## MoAgCl6 (R-3)
DFT (PBEsol) results
net moment: 0.12 μB/atom

## Ta2PdS6 (C2/m), +0.75% biaxial strain in the (001) plane
rev-vdW-DF2 results
density of states within about 0.2 eV of the Fermi level: 0.117 states/eV per atom

## BaRh2O6 (P-31m)
SCAN results
remark: doubtful: it includes the strain energy of another functional's geometry
energy of formation: -1.42 eV/atom

## 2H-WSe2, +2.25% shear strain between [1-100] and [11-20]
DFT (PBEsol) results
hole mass (harmonic mean over directions): 0.886 m_e
experiment: WSe2 (monolayer, P63/mmc): hole mass = 0.45 m_e (monolayer, temperature dependence of Shubnikov-de Haas oscillation amplitude)

## LiCdInSe3 (Cm)
HSE06 hybrid DFT results
calculated band gap: 2.01 eV

## Ag2ZnSnSTe3 (Cm)
PBE0 results
calculated smallest direct gap: 1.062 eV

## Cs2Fe3ZrF12 (C2/m)
r2SCAN meta-GGA results
largest spin moment on one atom: 3.700 μB

## MnV2S2Se2 (C2/m), spins up-up-down
DFT (PBEsol) results
density of states within about 0.4 eV of the Fermi level: 0.892 states/eV per atom
spin polarisation near the Fermi level: -6.17 %
largest spin moment on one atom: 2.511 μB
energy relative to the parallel start: 54.93 meV per Mn atom

## Ti2PtAl3 (P6_3/mmc), +3% biaxial strain in the (0001) plane
MACE-MPA-0 (machine-learned potential) results
volume: 16.5 Å³/atom

## MgAuF5 (P-1)
DFT (PBEsol) results
remark: doubtful
mean distance to the nearest neighbour: 1.924 Å

## FeCo4Si2 (R-3m)
PET-OMat-S (machine-learned potential) results
shear modulus (Hill average): 85.18 GPa
Young's modulus (Hill average): 223.2 GPa
elastic constant C11: 328.7 GPa
elastic constant C12: 145.6 GPa
elastic constant C13: 119.4 GPa
elastic constant C33: 338.1 GPa

## ErLi2Au3 (P4/mmm)
r2SCAN meta-GGA results
remark: not the ground state
energy of formation: -0.70 eV/atom